Computed values

We ran HSE on NaLiZrSe3 [C2/m, no. 12] ((001)-plane biaxial strain: -1.6%) and found that its cell volume per atom is 21.9 Å3/atom.
We ran r²SCAN on ZrCuGe [P63/mmc] and found that its cell volume per atom is 16.3 Å3/atom.
We ran HISS on NiAs-type SnCu [P63/mmc] (remark: without LO-TO splitting) and found that its ω_max(Γ) is 231 cm-1.
When HfGe [P63/mmc, no. 194] is calculated with GGA-PBEsol, the bulk resistivity at room temperature is 16.7 μΩ·cm. When HfGe (Pnma) is measured, the resistivity is 160 μΩ cm (polycrystal, 293 K, four-probe).
When SnSi2 [I-4m2, no. 119] ((001)-plane biaxial strain: +2%) is calculated with GW (G0W0 from r2SCAN), the calculated E_gap is 0.64 eV.
When ordered Ga1.5Al1.5P2Bi [Pmm2, no. 25] is calculated with rSCAN (remark: doubtful: it includes the strain energy of another functional's geometry), the enthalpy of formation is -0.35 eV per atom.
When ordered TiPtSi0.25Ge0.75 [P-43m, no. 215] is calculated with mBEEF, the enthalpy of formation is -1.04 eV per atom.
When RbTlCuAuI4 [C2, no. 5] (-1% axial strain in the [100] direction) is calculated with PET-OMat-S (machine-learned potential), the lowest optical-branch frequency at the BZ center (negative for an imaginary mode) is 16.92 cm-1.
We ran GGA-PBEsol on Al7N2P5 [R3m, no. 160] and found that its calculated E_gap is 0.22 eV.
We ran GGA-PBEsol on SrMgAgSn2 [I-4m2, no. 119] (+1.5% axial strain in the [001] direction) (remark: without LO-TO splitting) and found that its ω_max(Γ) is 234 cm-1.
When La3Tl3S3TeSe2 [Cm, no. 8] (applied [100]–[010] shear of +5.4%) is calculated with r²SCAN, the static k value is 21.5.
We ran HSE on B4PAs2Sb [R3m, no. 160] and found that its enthalpy of formation is -0.02 eV per atom.